[rev-vdW-DF2] C12H12Cl4N2Ni (space group P-1), on the lattice of C12H12Cl4N2Pd: electron band mass = 1.03 mₑ
[MACE-MPA-0 (machine-learned potential)] NiPtF6 (space group #148): volume = 12.9 Å^3/atom; vs measured: volume = 12.00 Å³/atom (diffraction)